Computed values

## tetragonal NaPtAgGe₂ (I4̄m2, no. 119)
r2SCAN results
density of states N(E) averaged over approximately E_F ± 0.2 eV: 0.380 states/eV per atom
Hill-averaged shear modulus G_H: 16.61 GPa
polycrystalline Young's modulus (Hill): 46.41 GPa
elastic stiffness coefficient c11: 110.5 GPa
elastic stiffness coefficient c12: 34.59 GPa
elastic stiffness coefficient c13: 71.95 GPa

## LaBi2O4I (P4/mmm)
HSE06 results
formation energy per atom: -1.92 eV per atom

## hexagonal VNbC₂ (P6̄m2, no. 187)
MACE-MPA-0 (machine-learned potential) results
remark: without LO-TO splitting
highest-frequency Γ mode without LO–TO splitting: 565 1/cm

## monoclinic CuAu₂ (C2/m, no. 12)
r2SCAN results
⟨d_NN⟩ (Cu site, 12-fold coordination): 2.799 angstrom

## rhombohedral Hg₂Zn₃Se₄Te (R3m, no. 160), (0001) plane strained biaxially by -1%
Stillinger-Weber (force field) results
lowest optical phonon frequency at Γ (imaginary shown as negative): 31.15 1/cm

## GaPOS3 (P1)
PBEsol on HSE06 bands+SOC results
electron mobility averaged over all directions at 300 K: 15.26 cm² V⁻¹ s⁻¹

## orthorhombic Si₄GeSn₃ (Pmm2, no. 25), ε_biax = +1.6% in the (010) plane, all other strains zero
HSE06 results
remark: without LO-TO splitting
highest-frequency Γ mode without LO–TO splitting: 428 1/cm

## rhombohedral SbInO₃ (R3c, no. 161)
BEEF-vdW results
formation energy per atom: -1.44 eV per atom

## CsCl-type CoSi (Pm-3m), -2.25% biaxial strain in the (001) plane, other dimensions held
r2SCAN+SOC results
density of states N(E) averaged over approximately E_F ± 0.2 eV: 0.524 states/eV per atom
maximum spin magnetic moment on a single atom: 0.836 μ_B
magnitude of the largest atomic orbital magnetic moment: 0.014 μ_B

## trigonal ScSiTe₃ (P3̄1m, no. 162)
PET-OMat-S+D3(BJ) (machine-learned potential) results
elastic stiffness coefficient c44: 15.70 GPa
Poisson's ratio ν_H in the Hill approximation: 0.206

## tetragonal LaCuZnGe₂ (I4̄m2, no. 119)
r2SCAN results
density of states N(E) averaged over approximately E_F ± 0.2 eV: 0.363 states/eV per atom
unscreened plasma energy averaged over polarisation directions: 3.748 eV
Drude plasma frequency for light polarized in the basal plane: 3.682 eV
Drude plasma frequency for light polarized along c: 3.878 eV
product of resistivity and electron mean free path, averaged over directions: 21.40 10⁻¹⁶ Ω m²
basal-plane ρλ: 23.01 10⁻¹⁶ Ω m²

## tetragonal calcium metatantalate (CaTa₂O₆) (P4/mmm, no. 123)
GAM results
remark: doubtful
harmonic average of the effective mass of holes over crystal directions: 1.583 m0

## monoclinic AlWN₃ (P2₁/m, no. 11)
PBEsol results
θ_D^el: 334.2 K

## orthorhombic strontium stannate (SrSnO₃) (Cmcm, no. 63), [100] axis strained uniaxially by +1.6%
r2SCAN results
V/N: 13.4 Å³/atom
measured: unstrained SrSnO3 (Pnma): volume 13.07 Å³/atom (diffraction)

## NiPdAg2O4 (P2/m), +2% biaxial strain in the (001) plane, other dimensions held
PET-MAD-S 1.6 (machine-learned potential) results
lowest optical phonon frequency at Γ (imaginary shown as negative): -91.93 1/cm

## monoclinic Ba₂CaPbSe₄ (P2/m, no. 10), at the lattice parameters of Ba₂CaPbTe₄
RS-DDH results
calculated electronic band gap: 3.03 eV

## orthorhombic NH₄At (Imm2, no. 44), (001) plane strained biaxially by -2%
PBEsol0 results
calculated minimum direct band gap: 4.472 eV

## tetragonal RuRhAl₂ (P4/mmm, no. 123)
PET-OMAD-S (machine-learned potential) results
V/N: 13.1 Å³/atom

## rhombohedral Cd₂Zn₃S₂Se₃ (R3m, no. 160), (112̄0) plane strained biaxially by +1%
PET-OMAD-S (machine-learned potential) results
V/N: 23.5 Å³/atom

## cubic LiScAuIn (F4̄3m, no. 216)
PBEsol results
remark: without LO-TO splitting
highest-frequency Γ mode without LO–TO splitting: 348 1/cm

## orthorhombic V₅Cu (Cmmm, no. 65)
rev-vdW-DF2 results
V/N: 13.0 Å³/atom

## CaTiO3 (R3c)
optB88-vdW results
formation energy per atom: -3.50 eV per atom
measured: CaTiO3 (α): formation enthalpy -1658.5 kJ/mol (298 K)

## orthorhombic NbRuIrCo (Pmmm, no. 47), pressure: 3 GPa
PET-OMat-S (machine-learned potential) results
V/N: 13.9 Å³/atom

## monoclinic HfTeSe (C2/m, no. 12)
r2SCAN+D3(BJ) results
remark: without LO-TO splitting
highest-frequency Γ mode without LO–TO splitting: 207 1/cm